Simulation summary

crystal & space group & system & method & cell volume per atom [Å³/atom] & observed \\
\hline
LuAuGe & P63mc & - & MACE-MPA-0 (machine-learned potential) & 20.2 & volume = 19.68 Å³/atom (diffraction) \\
lime (CaO) & - & at 9 GPa & PBE+D3(BJ) & 12.9 & CaO (Fm-3m) at ambient pressure: volume = 13.91 Å³/atom (diffraction) \\
SnGe3Si12 & R3m & - & DFT (LDA) & 20.7 & - \\
Ga$_2$PAs & P3m1 & - & GFN1-xTB (tight binding) & 23.2 & - \\